Computed values

| Compound | Symmetry | Case | Theory | Remark | Result | measured |
|---|---|---|---|---|---|---|
| GaAl3BAs5 | R3m | +1.5% equibiaxial strain in (0001) | hybrid DFT (HSE06) | - | ε_zz (z normal to the (0001) plane) -0.659 % | - |
| SrCo3Ga2 | P6/mmm | - | DFT (PBEsol) | - | C13 86.87 GPa; C33 217.6 GPa; C44 77.57 GPa; largest atomic spin magnetic moment 0.644 Bohr magnetons; Poisson's ratio ν_H in the Hill approximation 0.275; aggregate compressional wave velocity V_P 5.201 km s⁻¹ | - |
| CsAgF2 | R-3m | - | r²SCAN+D4 | doubtful: it includes the strain energy of another functional's geometry | heat of formation -1.94 eV atom⁻¹ | - |
| Ti3RhCo2 | P4/mmm | - | DFT (PBEsol) | doubtful | largest atomic spin magnetic moment 0.497 Bohr magnetons | - |
| LaNi2P2 | I4/mmm | -1% equibiaxial strain in (001) | DFT (PBEsol) | - | electron-phonon resistivity at 300 K 23.1 μΩ-cm | unstrained LaNi2P2 (I4/mmm): resistivity = 152 μΩ cm (polycrystal, 300 K, four-probe ac) |
| SnPb6S3Te4 | Cm | - | r²SCAN0 | - | calculated band-gap energy 1.50 eV | - |
| HfZr2TiO8 | Pm | +1% equibiaxial strain in (001) | SCAN | - | calculated band-gap energy 3.80 eV | - |
| W4AuSnC2 | P-6m2 | - | r²SCAN+SOC | - | heat of formation 0.29 eV atom⁻¹ | - |